{"formula": "Hg2SeS", "sg": "P-4m2, tetragonal", "xc": "DFT-PBEsol", "mean atomic volume [Å³/atom]": 27.1}
{"formula": "TiNbO4 (1 0 0)", "sg": "I-4m2, tetragonal", "case": "3.9 Å thick layer", "xc": "DFT-r2SCAN", "average DOS within approximately ±0.2 eV of the Fermi level [states/eV per atom]": 0.329}
{"formula": "rock salt indium(III) nitride", "sg": "Fm-3m, cubic", "xc": "WC", "average DOS within approximately ±0.4 eV of the Fermi level [states/eV per atom]": 0.045}
{"formula": "Ga3Te2Se", "sg": "Cm, monoclinic", "xc": "MACE-MPA-0+D3(BJ) (machine-learned potential)", "mean atomic volume [Å³/atom]": 27.6}
{"formula": "Sn4Ni3", "sg": "C2/m, monoclinic", "xc": "DFT-PBE", "ΔH_f [eV atom⁻¹]": -0.23, "measured": "formation enthalpy = -168 kJ/mol (298 K)"}
{"formula": "CuSrSb", "sg": "P63/mmc, hexagonal", "case": "germanium at the antimony position (Ge_Sb), 1 out of 8", "xc": "revPBE+D3(BJ)", "remark": "doubtful: it includes the strain energy of another functional's geometry", "ΔE_sub [eV]": 0.72}
{"formula": "Ru2Si", "sg": "Pnma, orthorhombic", "xc": "DFT-r2SCAN", "cell length a [Å]": 5.264, "lattice constant b [Å]": 4.006, "c-axis length [Å]": 7.389, "D_calc [g/cm³]": 9.814, "average nearest-neighbor distance [Å]": 2.443, "shortest nearest-neighbor distance [Å]": 2.440, "measured": "density = 9.749 g/cm³ (X-ray)"}
{"formula": "monoclinic hafnium dioxide (0 1 0)", "sg": "P21/c, monoclinic", "case": "5.2 Å thick layer", "xc": "AM05", "theoretical direct gap E_g,dir [eV]": 2.374, "measured": "bulk HfO2 (monoclinic, P21/c): smallest direct gap = 5.61 eV (powder, 300 K, diffuse reflectance)"}
{"formula": "Hf3SSe5", "sg": "Cm, monoclinic", "case": "neutral selenium monovacancy (V_Se) (site 1 of 5), 27-atom simulation cell, with respect to the elemental phases", "xc": "RPBE", "remark": "doubtful: it includes the strain energy of another functional's geometry", "formation enthalpy [eV]": 2.86}
{"formula": "tantalum(IV) sulfide (TaS2)", "sg": "R-3m, rhombohedral", "case": "atomically thin sheet, 1 ML", "xc": "DFT (LDA)", "average DOS within approximately ±0.2 eV of the Fermi level [states/eV per atom]": 0.505}
{"formula": "iridium (Ir)", "case": "(001)-oriented film, thickness ~10 Å, Pt replacing the outermost Ir atoms", "xc": "DFT-PBEsol", "average DOS within approximately ±0.2 eV of the Fermi level [states/eV per atom]": 1.177}
{"formula": "PbMg5Te2Se4", "sg": "Cm", "xc": "B3LYP", "theoretical band-gap energy [eV]": 2.98}